rutile germanium oxide (100) (P4_2/mnm), 11.1 Å thick film
functional: PBE+D3
remark: doubtful: it includes the strain energy of another functional's geometry
E_surf: 1.10 J m⁻²

orthorhombic SnSi2CGe2 (100) (Imm2), 3.8 Å thick film
functional: PBEsol
E_surf: 0.90 J m⁻²

corundum-type gallia (0001), 11.2 Å thick film
functional: rev-vdW-DF2
remark: doubtful: it includes the strain energy of another functional's geometry
E_surf: 1.30 J m⁻²

tetragonal lithium metaborate (110), 6.0 Å thick film
functional: rSCAN
remark: doubtful: it includes the strain energy of another functional's geometry
E_surf: 0.90 J m⁻²

Hf2VC3 (C2/m), (100) surface, 13.5 Å film
functional: PBE
E_surf: 1.44 J m⁻²

hexagonal Na3Sb (P63/mmc), (0001) surface, 19.1 Å film
functional: PBE
E_surf: 0.26 J m⁻²

α-elemental gallium (010), 11.5 Å thick film
functional: PBEsol
E_surf: 1.01 J m⁻²
experiment: Ga (Cmce): mean surface energy 0.77 J/m² (293 K)

tetragonal WMoSi4 (101) (P4/mmm), 11.9 Å thick film
functional: PET-MAD-S 1.6 (machine-learned potential)
E_surf: 2.35 J m⁻²

L12 ScPd3 (Pm-3m), (111) surface, 9.1 Å film
functional: PET-OMat-S (machine-learned potential)
E_surf: 1.36 J m⁻²

rhombohedral Li2AgGe (0001) (R-3m), 14.4 Å thick film
functional: rev-vdW-DF2
remark: doubtful: it includes the strain energy of another functional's geometry
E_surf: 0.67 J m⁻²

tetragonal LaYSi (100) (I4/mmm), 6.7 Å thick film
functional: optB88-vdW
remark: doubtful: it includes the strain energy of another functional's geometry
E_surf: 1.18 J m⁻²

AlB2-type ThAl2 (11-20), 4.4 Å thick film
functional: SevenNet-l3i5 (machine-learned potential)
E_surf: 1.26 J m⁻²

cubic elemental sodium (Na) (Pm-3n), (001) surface plane, 10.8 Å thick film
functional: PET-OMAD-S (machine-learned potential)
E_surf: 0.23 J m⁻²
experiment: Na (Im-3m): mean surface energy 0.234 J/m² (estimated from the liquid's surface energy at the melting point)

orthorhombic PtSn4 (001) (Ccce), 6.4 Å thick film
functional: rev-vdW-DF2
remark: doubtful: it includes the strain energy of another functional's geometry
E_surf: 0.80 J m⁻²

wurtzite zinc(II) sulfide (10-10), 16.2 Å thick film
functional: SevenNet-0 (machine-learned potential)
E_surf: 0.44 J m⁻²

monoclinic Sc4AlN5 (100) (C2/m), 18.0 Å thick film
functional: optB88-vdW
remark: doubtful: it includes the strain energy of another functional's geometry
E_surf: 3.88 J m⁻²

monoclinic PbSbS2Br (100) (C2/m), 6.8 Å thick film
functional: MACE-MPA-0+D3(BJ) (machine-learned potential)
E_surf: 0.43 J m⁻²

rutile vanadium(IV) oxide (001) (P4_2/mnm), 8.2 Å thick film
functional: LDA
E_surf: 1.50 J m⁻²

orthorhombic Ta2NbCN2 (010) (Amm2), 9.2 Å thick film
functional: PBEsol
remark: doubtful: it includes the strain energy of another functional's geometry
E_surf: 3.56 J m⁻²

theta-Al2O3 (C2/m), (100) surface, 11.6 Å film
functional: revPBE
remark: doubtful: it includes the strain energy of another functional's geometry
E_surf: 0.46 J m⁻²
experiment: Al2O3 (phase not stated): mean surface energy 0.905 J/m² (polycrystal)

akimotoite (MgSiO3) (R-3), (0001) surface, 9.1 Å film
functional: RPBE+D3
remark: doubtful: it includes the strain energy of another functional's geometry
E_surf: 1.49 J m⁻²

monoclinic Pd2PtCo3O6 (100) (C2/m), 6.3 Å thick film
functional: LDA
E_surf: 2.50 J m⁻²

rhombohedral NaLaTe2 (10-10) (R-3m), 7.9 Å thick film
functional: PBEsol
E_surf: 0.69 J m⁻²

CoNiCu2 (I-4m2), (100) surface, 3.5 Å film
functional: PBEsol
E_surf: 2.11 J m⁻²